Calculated properties

With r2SCAN+SOC, we obtain for L12 Pt<sub>3</sub>Y a volume of 17.2 Å³/atom. Experiment gives it a volume of 16.93 Å³/atom (diffraction).